Computed values

Formula & Symmetry & Case & Functional & Remark & Calculated direct band gap [eV] & experiment \\
\hline
SnPtS3Se & P3m1, trigonal & ε_biax = -2.4% in the (0001) plane & HSE06 hybrid DFT & - & 2.096 & - \\
anatase-type zirconia & - & ε_biax = +2% in the (001) plane & GW (G0W0@PBE) & - & 5.656 & unstrained ZrO2 (monoclinic, P21/c): smallest direct gap 5.3 eV (electron energy loss spectroscopy) \\
W2Mo2SeTe7 & P3m1, trigonal & sheared by +3.6% between the [1-100] and [0001] axes & rVV10 & - & 0.798 & - \\
Ga3BP4 & R3m & - & GGA-PBEsol & - & 0.749 & - \\
GeSiO4 & C2, monoclinic & P = 3 GPa & HSE06@PBE & - & 6.211 & - \\
MoSSe & P-6m2, hexagonal & - & GW (G0W0@PBE) & doubtful & 1.285 & - \\
rock-salt zinc oxide & - & - & PBE0@PBE & - & 4.463 & ZnO (P63mc): band gap 3.4 eV (0 K) \\
wurtzite gallium antimonide & - & - & HSE06 hybrid DFT & - & 0.273 & GaSb (P63mc): band gap 0.84 eV (nanostructure, monochromated valence EELS onset) \\
AlB3N2As2 & Imm2 & - & r2SCAN+rVV10 & - & 1.150 & - \\
Al3PAsSb & Cm, monoclinic & - & MS2 & - & 1.157 & - \\
Cs3BrI2 & C2/m, monoclinic & P = 6 GPa & PBE0@PBE & - & 5.324 & - \\
Na2SnBr3I3 & Fmm2, orthorhombic & - & r2SCAN meta-GGA & - & 0.835 & - \\